Simulation summary

With r2SCAN, we obtain for ordered Ga₀.₅Al₀.₅BN₂ (space group Pm) a calculated band gap of 4.4 eV.
With PBE, we obtain for Cd₂AsI (space group P6̄m2) (at 0.5 GPa) a DOS near E_F (about ±0.2 eV) of 0.227 states/eV per atom and a mean Fermi velocity ⟨v_F⟩ of 4.812 10⁵ m/s.
Calculations on ordered Co₂Hf₀.₅Zr₀.₅Si₂ (space group C2/m) (+2% biaxial strain in the (010) plane, other dimensions held) with MACE-MPA-0 (machine-learned potential) yield an elastic strain energy of 14.16 meV atom⁻¹ and a mean in-plane normal stress in the tension-positive convention of 7.927 GPa.
With HSE06@PBE, we obtain for a two-dimensional crystal of GaSbSe₃ (remark: doubtful) a VBM depth below vacuum of 5.1 eV.
With PBEsol, we obtain for Hf₃Sb₂S₃ (space group P6̄2m) a heat of formation of -1.0 eV atom⁻¹.
Calculations on La₂Si₂O₇ (space group P2₁/m) (+0.5% biaxial strain in the (001) plane) with r2SCAN (remark: without LO-TO splitting) yield a highest-frequency Γ mode without LO–TO splitting of 1020 cm-1.
With PBEsol, we obtain for KMgAs (space group P4/nmm) a calculated band gap of 1.2 eV.
Calculations on MoSTe (space group R3m) with LDA+SOC yield a calculated minimum direct band gap of 1.368 eV.
With PBEsol, we obtain for In₂NAs (space group P3m1) (-1.5% biaxial strain in the (10-10) plane) a DOS near E_F (about ±0.2 eV) of 0.181 states/eV per atom, an elastic strain energy of 3.874 meV atom⁻¹ and a mean in-plane normal stress in the tension-positive convention of -1.850 GPa.
With r2SCAN, we obtain for SrVGe3O9 (space group P-6c2) a highest spin magnetic moment among all atomic sites of 0.990 Bohr magnetons.
With LDA, we obtain for wurtzite InAs (space group P63mc) (+2.4% biaxial strain in the (11-20) plane) an elastic strain energy of 10.47 meV atom⁻¹ and a mean in-plane normal stress in the tension-positive convention of 2.571 GPa.
With PBE+D3(BJ), we obtain for AuCu2I3 (space group P3m1) (-2.4% uniaxial strain along [11-20]) a calculated minimum direct band gap of 0.562 eV.
Calculations on Ge5S3Se7 (space group P3m1) with LDA yield a calculated band gap of 0.0 eV.
Calculations on ordered Na₀.₅Li₀.₅CuSe (space group P4mm) (+3% uniaxial strain along [001]) with HSE06 yield a calculated minimum direct band gap of 1.474 eV.
Calculations on In2O2ClBr (space group Pmm2) with SevenNet-0+D3(BJ) (machine-learned potential) (remark: without LO-TO splitting) yield a highest-frequency Γ mode without LO–TO splitting of 544 cm-1.
With PBE, we obtain for cubic perovskite BaZrO₃ a V/N of 15 Å³ per atom. When BaZrO3 (Pm-3m) is measured, the volume is 14.73 Å³/atom (diffraction).
Calculations on B2 TiCo (space group Pm-3m) (-2.25% uniaxial strain along [111]) with AM05 (remark: doubtful) yield a V/N of 12 Å³ per atom.
With r2SCAN, we obtain for Sr₂InTaO₆ (space group Fm3̄m) a unit-cell parameter a of 8.188 angstrom, a D_calc of 6.861 g/cm3 and a mean nearest-neighbour distance of 2.173 angstrom. Measurements on it find a = 8.212 Å (diffraction).
Calculations on Lu₂CH₂ (space group I4̄m2) (on the lattice of Y2CH2) with HSE06 yield a calculated minimum direct band gap of 2.241 eV.
With MEAM (force field), we obtain for Mn2FeNi3 (space group Pmmm) (remark: doubtful: it relaxed to a cell whose proportions differ from the given one's by over 8%) a V/N of 12 Å³ per atom.
Calculations on a sheet of NbMoS4 with SCAN yield an electron affinity χ of 6.0 eV.
Calculations on rock-salt ZrN (space group Fm-3m) with rVV10 yield a V/N of 12 Å³ per atom. In the lab, it shows a volume of 11.99 Å³/atom (diffraction).
With PBEsol, we obtain for Li2IrCd (space group F-43m) (on the lattice of Li2IrGa) (remark: without LO-TO splitting) a highest-frequency Γ mode without LO–TO splitting of 455 cm-1.
With LAK, we obtain for ordered Zr₀.₇₅Hf₀.₂₅O₂ (space group Pmmm) (remark: doubtful) a hole effective mass (harmonic mean over directions) of 0.717 m_e.